Computed values

Q: What does GGA-PBE give for wurtzite CdS (P63mc) (biaxial ε_∥ = +0.5%, (0001) plane)?
A: The volume is 26.1 Å³ per atom.
Measurements on unstrained CdS (P63mc) find a volume of 25.12 Å³/atom (diffraction).

Q: What does PET-MAD-S 1.6+D3(BJ) (machine-learned potential) give for α-Mg3Sb2 (uniaxial strain ε = -1.5% along [11-20])?
A: The volume is 25.4 Å³ per atom.
In experiments on unstrained Mg3Sb2 (P-3m1), the volume is 26.18 Å³/atom (diffraction).

Q: What does GGA-PBEsol give for reidite (ZrSiO4)?
A: The volume is 9.8 Å³ per atom.
Experiment gives ZrSiO4 (I41/a) a volume of 10.09 Å³/atom (diffraction).

Q: What does PET-OMat-S (machine-learned potential) give for KLaS2 (R-3m) (pressure: 1.5 GPa)?
A: The volume is 28.3 Å³ per atom.
In the lab, KLaS2 (R-3m) at ambient pressure shows a volume of 28.79 Å³/atom (300 K, diffraction).

Task: estimate the PET-OMAD-S (machine-learned potential) result for Nb (Im-3m) (at 6 GPa).
Answer: volume 16.9 Å³ per atom
Measurements on Nb (Im-3m) at ambient pressure find a volume of 18.56 Å³/atom (diffraction).

Q: What does CHGNet 0.3.0 (machine-learned potential) give for B2 LuAu (Pm-3m) (-1.5% biaxial strain in the (001) plane)?
A: The volume is 21.9 Å³ per atom.
When unstrained LuAu (Pm-3m) is measured, the volume is 21.35 Å³/atom (diffraction).

Q: What does PW91 give for WSi (Pm-3m)?
A: The volume is 14.4 Å³ per atom.

Task: estimate the LDA result for wurtzite ZnS.
Answer: volume 18.5 Å³ per atom
In experiments on it, the volume is 19.81 Å³/atom (diffraction).